DFT results

At the r2SCAN+rVV10 level, barium yttrium beryllium arsenide (BaY2Be2As4) (R-3m) shows a ΔH_f of -1.09 eV/atom.
As measured, InCl (P213) has a formation enthalpy of -186.2 kJ/mol (298.15 K). At the r²SCAN level, indium chloride (InCl) (P-43m) shows a ΔH_f of -0.93 eV/atom.
At the r2SCAN+rVV10 level, ordered Sn0.25Ge0.75Te (R3m) shows a ΔH_f of -0.09 eV/atom.
In experiments on CuZn (Pm-3m), the formation enthalpy is -23.9 kJ/mol. At the r²SCAN level, intermetallic CuZn (P2_13) shows a ΔH_f of -0.05 eV/atom.
At the r²SCAN level, intermetallic YCu4Zn (P-6m2) shows a ΔH_f of -0.22 eV/atom.
At the r²SCAN level, high-pressure orthorhombic FeP4 shows a ΔH_f of -0.33 eV/atom.
At the r²SCAN level, Na2Li2Ba5Pb2Sb4 (P-3m1) shows a ΔH_f of -0.99 eV/atom.
At the r2SCAN+rVV10 level, Be2SiS4 (I-4) shows a ΔH_f of -0.99 eV/atom.
At the r²SCAN level, sodium cobalt arsenide (NaCo2As2) (I4/mmm) shows a ΔH_f of -0.31 eV/atom.
As measured, SiC (β, cubic, F-43m) has a formation enthalpy of -65.3 kJ/mol (298 K). At the r²SCAN level, SiC (P6cc) shows a ΔH_f of -0.03 eV/atom.
According to r2SCANh, zinc tin oxide (Zn2Sn3O8) (C2/m) has a ΔH_f of -1.72 eV/atom.
According to r²SCAN, ThCr2Si2-type LaNi2As2 has a ΔH_f of -0.90 eV/atom.
At the LDA level, intermetallic TiIrBe2 (Fm-3m) shows a ΔH_f of -0.56 eV/atom.
According to r2SCAN+rVV10, barium mercury tantalum oxide (Ba2HgTaO6) (Fm-3m) has a ΔH_f of -2.52 eV/atom.
According to r2SCAN+rVV10, strontium tin iodide (Sr3SnI2) (Fddd) has a ΔH_f of -1.34 eV/atom.
At the r²SCAN level, BiSnTe (P-3m1) shows a ΔH_f of -0.09 eV/atom.
At the r²SCAN level, thallium magnesium gallium oxide (TlMgGa4O8) (F-43m) shows a ΔH_f of -1.92 eV/atom.
At the r²SCAN level, CaLa2Th(BO3)4 (P-1) shows a ΔH_f of -3.30 eV/atom.
According to r2SCAN+D4, Sb2Se (P-3m1) has a ΔH_f of -0.14 eV/atom.
As measured, CaF2 (Fm-3m) has a formation enthalpy of -1215 kJ/mol, or -4.198 eV/atom (fluorite, 298 K). According to r²SCAN, alpha-CaF2 has a ΔH_f of -4.25 eV/atom.
At the r2SCAN+rVV10 level, As2O2S (P1) shows a ΔH_f of -0.91 eV/atom.
According to r²SCAN, KBaYMoO6 (F-43m) has a ΔH_f of -2.87 eV/atom.
According to r2SCAN+U, copper vanadium oxide (Cu3VO4) (C2) (spin polarisation off) has a ΔH_f of -1.34 eV/atom.
At the r²SCAN level, Mg3B4O (P-3m1) shows a ΔH_f of -0.88 eV/atom.
At the r2SCAN+rVV10 level, Li2NbVS4 (Pmma) shows a ΔH_f of -1.43 eV/atom.
According to r²SCAN, Nb7Si2N10 (P6_3/mmc) has a ΔH_f of -1.27 eV/atom.
At the PBEsol level, tin tungsten oxide (Sn4WO11) (P-1) shows a ΔH_f of -1.82 eV/atom.
At the r²SCAN level, YTh2H6 (Immm) shows a ΔH_f of -0.65 eV/atom.
According to r²SCAN, Ti3TaFe2NiIrAs4 (P222_1) has a ΔH_f of -0.70 eV/atom.
At the r²SCAN level, sodium manganese nitride (NaMnN2) (I-42d) (spin polarisation off) shows a ΔH_f of -0.25 eV/atom.
At the r2SCAN+rVV10 level, Al7Sn2GeSiSb7 (P3m1) shows a ΔH_f of -0.15 eV/atom.
According to r²SCAN, BaLaN4 (C2) has a ΔH_f of -0.83 eV/atom.